First-principles data

[r2SCAN+U] FeAl2O4 (iron aluminate) [Pm]: maximum magnetic moment on an individual atom = 3.41 Bohr magnetons, saturation magnetization = 0.00 T, ferromagnetic stabilization energy relative to the lowest competing magnetic order = -17 meV per magnetic atom
[DFT-r2SCAN] Cu8GdMg3Se12Si3Te4V [Pm] (remark: the magnetic order is undecided): maximum magnetic moment on an individual atom = 7.00 Bohr magnetons, saturation magnetization = 0.14 T, ferromagnetic stabilization energy relative to the lowest competing magnetic order = -1 meV per magnetic atom
[DFT-r2SCAN] C2Cr2Mn [Pnma]: maximum magnetic moment on an individual atom = 2.05 Bohr magnetons, saturation magnetization = 0.00 T, magnitude of the spin polarisation P at the Fermi energy = 0.00 %
[DFT-r2SCAN] Fe5Sb4 [I4/m]: maximum magnetic moment on an individual atom = 2.66 Bohr magnetons, saturation magnetization = 0.83 T, magnitude of the spin polarisation P at the Fermi energy = 24 %, ferromagnetic stabilization energy relative to the lowest competing magnetic order = 7 meV per magnetic atom
[DFT-r2SCAN] Mn2Ir3PdAu [Cmmm]: maximum magnetic moment on an individual atom = 3.90 Bohr magnetons, saturation magnetization = 0.00 T, magnitude of the spin polarisation P at the Fermi energy = 0.00 %, ferromagnetic stabilization energy relative to the lowest competing magnetic order = -184 meV per magnetic atom
[DFT-r2SCAN] Heusler Co2SnTi: maximum magnetic moment on an individual atom = 1.25 Bohr magnetons, saturation magnetization = 0.42 T, magnitude of the spin polarisation P at the Fermi energy = 100 %, ferromagnetic stabilization energy relative to the lowest competing magnetic order = 123 meV per magnetic atom; vs measured: ordered moment 1.03 μB (for Co, Moment per Co), saturation moment per atom 0.49 μB (full Heusler)
[DFT-r2SCAN] CuIr7La16O48 [P-1] (remark: the magnetic order is undecided): maximum magnetic moment on an individual atom = 1.06 Bohr magnetons, saturation magnetization = 0.00 T, magnitude of the spin polarisation P at the Fermi energy = 0.00 %, ferromagnetic stabilization energy relative to the lowest competing magnetic order = -5 meV per magnetic atom
[DFT-r2SCAN] Co3NPt [P63/mmc]: maximum magnetic moment on an individual atom = 2.13 Bohr magnetons, saturation magnetization = 1.30 T, magnitude of the spin polarisation P at the Fermi energy = 62 %, ferromagnetic stabilization energy relative to the lowest competing magnetic order = 23 meV per magnetic atom
[DFT-r2SCAN] AlMnNb4Si2 [I4/mcm]: maximum magnetic moment on an individual atom = 2.93 Bohr magnetons, saturation magnetization = 0.00 T, magnitude of the spin polarisation P at the Fermi energy = 0.00 %, ferromagnetic stabilization energy relative to the lowest competing magnetic order = -35 meV per magnetic atom
[DFT-r2SCAN] Ca2Ge4Ti3 [P21/c]: maximum magnetic moment on an individual atom = 0.60 Bohr magnetons, saturation magnetization = 0.14 T, magnitude of the spin polarisation P at the Fermi energy = 47 %, ferromagnetic stabilization energy relative to the lowest competing magnetic order = 10.2 meV per magnetic atom
[DFT-r2SCAN] C5Sc4Ta2 [P1] (remark: the magnetic order is undecided): maximum magnetic moment on an individual atom = 0.03 Bohr magnetons, saturation magnetization = 0.04 T, magnitude of the spin polarisation P at the Fermi energy = 60 %
[r2SCAN+rVV10] Cs3Mn2Se4 [Cmcm]: maximum magnetic moment on an individual atom = 4.13 Bohr magnetons, saturation magnetization = 0.00 T, ferromagnetic stabilization energy relative to the lowest competing magnetic order = -176 meV per magnetic atom
[DFT-r2SCAN] FeNiTe [R3m]: maximum magnetic moment on an individual atom = 3.09 Bohr magnetons, saturation magnetization = 0.00 T, magnitude of the spin polarisation P at the Fermi energy = 0.00 %, ferromagnetic stabilization energy relative to the lowest competing magnetic order = -102 meV per magnetic atom
[DFT-r2SCAN] AsMnSeSi [I4/m]: maximum magnetic moment on an individual atom = 3.86 Bohr magnetons, saturation magnetization = 0.00 T, magnitude of the spin polarisation P at the Fermi energy = 0.00 %, ferromagnetic stabilization energy relative to the lowest competing magnetic order = -14 meV per magnetic atom
[DFT-r2SCAN] CaN3SiTi4 [P4/nmm] (remark: the magnetic order is undecided): maximum magnetic moment on an individual atom = 0.15 Bohr magnetons, saturation magnetization = 0.00 T, magnitude of the spin polarisation P at the Fermi energy = 0.00 %, ferromagnetic stabilization energy relative to the lowest competing magnetic order = -1 meV per magnetic atom
[DFT-r2SCAN] AgGa7Gd8O24 [P21/c] (remark: the magnetic order is undecided): maximum magnetic moment on an individual atom = 6.86 Bohr magnetons
[DFT-r2SCAN] Ca3LiNiO6 [R-3c] (remark: the magnetic order is undecided): maximum magnetic moment on an individual atom = 0.15 Bohr magnetons, saturation magnetization = 0.10 T, magnitude of the spin polarisation P at the Fermi energy = 100 %, ferromagnetic stabilization energy relative to the lowest competing magnetic order = 1 meV per magnetic atom
[DFT-r2SCAN] Fe4Co3 [R-3m]: maximum magnetic moment on an individual atom = 2.87 Bohr magnetons, saturation magnetization = 2.43 T, magnitude of the spin polarisation P at the Fermi energy = 42 %, ferromagnetic stabilization energy relative to the lowest competing magnetic order = 155 meV per magnetic atom
[DFT-r2SCAN] Mn2CoAlC [P4/mmm]: maximum magnetic moment on an individual atom = 2.82 Bohr magnetons, saturation magnetization = 1.43 T, magnitude of the spin polarisation P at the Fermi energy = 37 %, ferromagnetic stabilization energy relative to the lowest competing magnetic order = 11 meV per magnetic atom
[DFT-r2SCAN] Ir2MgO6 [P321]: maximum magnetic moment on an individual atom = 0.53 Bohr magnetons, saturation magnetization = 0.00 T, magnitude of the spin polarisation P at the Fermi energy = 0.00 %, ferromagnetic stabilization energy relative to the lowest competing magnetic order = -14 meV per magnetic atom
[DFT-r2SCAN] AgIn2TiZr4 [I4/mcm] (remark: the magnetic order is undecided): maximum magnetic moment on an individual atom = 0.66 Bohr magnetons, saturation magnetization = 0.29 T, magnitude of the spin polarisation P at the Fermi energy = 28 %, ferromagnetic stabilization energy relative to the lowest competing magnetic order = 1 meV per magnetic atom
[r2SCAN+U+rVV10] Fe9O10 [P-1]: maximum magnetic moment on an individual atom = 3.63 Bohr magnetons, saturation magnetization = 0.00 T, ferromagnetic stabilization energy relative to the lowest competing magnetic order = -89 meV per magnetic atom; vs measured: Fe0.9O (alloy, Fm-3m): saturation magnetisation 0.251 T (298 K, anomalous ferromagnetic-like off-stoichiometric sputtered film, antiferromagnetic in bulk, SQUID magnetometry)
[r2SCAN+U] Au6Co5O12Pt [P-31m]: maximum magnetic moment on an individual atom = 2.54 Bohr magnetons, saturation magnetization = 0.43 T, magnitude of the spin polarisation P at the Fermi energy = 75 %, ferromagnetic stabilization energy relative to the lowest competing magnetic order = 7 meV per magnetic atom
[DFT-r2SCAN] Au2Co2Ti3 [I4/mmm] (remark: the magnetic order is undecided): maximum magnetic moment on an individual atom = 1.59 Bohr magnetons, saturation magnetization = 0.33 T, magnitude of the spin polarisation P at the Fermi energy = 22 %, ferromagnetic stabilization energy relative to the lowest competing magnetic order = 1 meV per magnetic atom